DFT results

crystal, symmetry, case, method, remark, volume [Å³ per atom], measured
Ni3O8, #148, -, MACE-MPA-0 (machine-learned potential), -, 9.6, -
F, #87, at a pressure of 4 GPa, rev-vdW-DF2, -, 12.0, -
Ba2TlPCl2, #187, -2.25% strain applied along the [1-100] axis, MACE-MPA-0 (machine-learned potential), -, 36.0, -
Ca3SiO, #74, +2% strain applied along the [100] axis, MACE-MPA-0+D3(BJ) (machine-learned potential), -, 21.0, unstrained Ca3SiO (Pnma): volume 20.98 Å³/atom (diffraction)
UIrGa5, P4/mmm, +1.5% uniaxial strain along [100], DFT (PBEsol), -, 17.6, unstrained UIrGa5 (P4/mmm): volume 17.96 Å³/atom (diffraction)
InAt, #225, -, DFT (PBEsol), -, 40.9, -
Na2FeSnSe4, I-4, -, DFT (PBEsol), not the ground state, 28.1, -
NbGeO4, #82, -, DFT-LDA, -, 19.7, -
Cu2ZnSnS4, #121, +1.5% strain applied along the [110] axis, MACE-MPA-0+D3(BJ) (machine-learned potential), -, 19.7, "unstrained Cu2ZnSnS4 (I-4): volume 20.02 Å³/atom (293 K, diffraction)"
Ta5Mn4Rh, #123, -, HSE06 hybrid DFT, -, 14.5, -
ordered W0.75Mo0.25O3, #47, +1.6% biaxial strain parallel to (010), DFT (PBEsol), -, 14.0, -
YRh2Al2, I4/mmm, -, MACE-MPA-0 (machine-learned potential), -, 18.1, -
Na4AlGa3O8, #1, -, MACE-MPA-0 (machine-learned potential), -, 13.5, -
FeCoPd4Ni5, #8, -1.5% biaxial strain parallel to (001), r2SCAN meta-GGA, -, 12.3, -
WMoRuCo, #25, -, SevenNet-l3i5 (machine-learned potential), -, 14.2, -
tellurite (TeO2), -, at a pressure of 6 GPa, PET-OMat-S+D3(BJ) (machine-learned potential), -, 13.7, TeO2 (Pbca) at ambient pressure: volume 15.36 Å³/atom (diffraction)
CoSi2, #12, -, OFR2, -, 12.4, CoSi2 (Fm-3m): volume 12.87 Å³/atom (diffraction)
α-SeO2, -, -1.2% strain applied along the [100] axis, PET-OMat-S+D3(BJ) (machine-learned potential), -, 15.0, "unstrained SeO2 (P42/mbc): volume 14.65 Å³/atom (173 K, diffraction)"
MgHg4SSe4, #160, -, DFT (PBEsol), -, 27.6, -
ZrO2, #62, -, SevenNet-0+D3(BJ) (machine-learned potential), -, 21.9, ZrO2 (P21/c): volume 11.72 Å³/atom (diffraction)
PdAuIn, #107, -, r2SCAN-L, -, 18.1, -
AuCuSb, #216, -, OFR2, -, 20.1, -
ordered MoS0.5Se1.5, #31, -, PET-OMAD-S+D3(BJ) (machine-learned potential), -, 18.1, -
In3AuSb4, #123, -, MS-B86bl, -, 26.7, -